[r²SCAN+D4] cubic BAs (F-43m): lattice parameter a = 4.766 angstrom [measured: a = 4.777 Å (cubic, 298 K)]
[BEEF-vdW] calcite CaCO3 (R-3c): lattice parameter a = 5.062 angstrom, c-axis lattice parameter = 17.405 angstrom [measured: a = 4.99, c = 17 Å (calcite)]
[optB86b-vdW] Ce3Pd3Bi4 (I-43d): lattice parameter a = 9.976 angstrom [measured: a = 10.052 Å (X-ray diffraction)]
[DFT-LDA] Na2In2GeS6 (Cc): lattice parameter a = 11.952 angstrom, b-axis lattice constant = 7.685 angstrom, c-axis lattice parameter = 12.113 angstrom, β angle = 109.39 degrees [measured: a = 12.165, b = 7.821, c = 12.236 Å (single crystal, 293 K, single-crystal X-ray diffraction, on the paper's own axes)]
[AM05] Rb4Ge(P2S6)2 (C2/c): lattice parameter a = 12.904 angstrom, b-axis lattice constant = 8.406 angstrom, c-axis lattice parameter = 24.142 angstrom, β angle = 102.34 degrees
[PBE+D3] alpha-Al2O3 (R-3c): lattice parameter a = 4.780 angstrom, c-axis lattice parameter = 13.038 angstrom [measured: a = 4.763 Å (sapphire)]
[SCAN] CsCuS6 (P-1): lattice parameter a = 7.235 angstrom, b-axis lattice constant = 10.783 angstrom, c-axis lattice parameter = 11.203 angstrom, interaxial angle alpha = 74.39 degrees, β angle = 85.07 degrees, interaxial angle gamma = 78.04 degrees
[HSE06 hybrid DFT] CsCl-type cesium iodide: lattice parameter a = 4.641 angstrom [measured: a = 4.571 Å (CsCl type)]
[optB86b-vdW] K3CdB5O10 (P2_1/c): lattice parameter a = 7.520 angstrom, b-axis lattice constant = 18.771 angstrom, c-axis lattice parameter = 8.380 angstrom, β angle = 120.40 degrees
[PBE0] Ba2ZnWO6 (barium zinc tungstate) (Fm-3m): lattice parameter a = 8.121 angstrom [measured: a = 8.122 Å (experimental value quoted from Iwakura et al.)]
[r2SCAN meta-GGA] La4FeSb2S10 (Pbcm): lattice parameter a = 15.109 angstrom, b-axis lattice constant = 7.679 angstrom, c-axis lattice parameter = 13.352 angstrom [measured: a = 15.066, b = 7.59, c = 13.341 Å (293 K, diffraction, on the paper's own axes)]
[PBE+D3] MgCu2-type lanthanum dialuminide: lattice parameter a = 8.038 angstrom [measured: a = 8.13 Å (MgCu2 type)]
[MS2] Ba4Ge3S9Cl2 (P63): lattice parameter a = 9.877 angstrom, c-axis lattice parameter = 12.161 angstrom [measured: a = 9.82, c = 12.054 Å (hexagonal)]
[rev-vdW-DF2] Pb2NbO2(SeO3)2Cl (P2_1): lattice parameter a = 8.522 angstrom, b-axis lattice constant = 5.442 angstrom, c-axis lattice parameter = 10.752 angstrom, β angle = 111.49 degrees
[HSEsol] CuF (cuprous fluoride) (F-43m): lattice parameter a = 4.778 angstrom
[HSE06 hybrid DFT] Th3P4-type hafnium(IV) nitride: lattice parameter a = 6.697 angstrom [measured: a = 6.701 Å (Th3P4 type)]
[HSE06+D3] Li4GeS4 (Pnma): lattice parameter a = 13.733 angstrom, b-axis lattice constant = 7.558 angstrom, c-axis lattice parameter = 6.002 angstrom [measured: a = 14.034, b = 7.755, c = 6.15 Å (diffraction, on the paper's own axes)]
[vdW-DF3-opt2] defect chalcopyrite zinc indium telluride: lattice parameter a = 6.168 angstrom, c-axis lattice parameter = 12.348 angstrom [measured: a = 6.122, c = 12.24 Å (defect chalcopyrite, 298 K)]
[revPBE+D3] fluorite cerium(IV) oxide: lattice parameter a = 5.434 angstrom [measured: a = 5.4 Å (fluorite, powder, X-ray diffraction)]
[r2SCAN meta-GGA] Pt2B (P63/mmc): lattice parameter a = 2.930 angstrom, c-axis lattice parameter = 10.350 angstrom
[revPBE] LaPdBi (F-43m): lattice parameter a = 7.003 angstrom [measured: a = 6.82 Å]
[PBE0] CaZn2N2 (P-3m1): lattice parameter a = 3.447 angstrom, c-axis lattice parameter = 5.981 angstrom [measured: a = 3.464, c = 6.01 Å (powder X-ray diffraction)]
[r²SCAN0] antifluorite Be2B (Fm-3m): lattice parameter a = 4.561 angstrom [measured: a = 4.67 Å (cubic)]
[HSE06+D3] Ni3Si (trinickel silicide) (Pm-3m): lattice parameter a = 3.415 angstrom [measured: a = 3.507 Å (Cu3Au type)]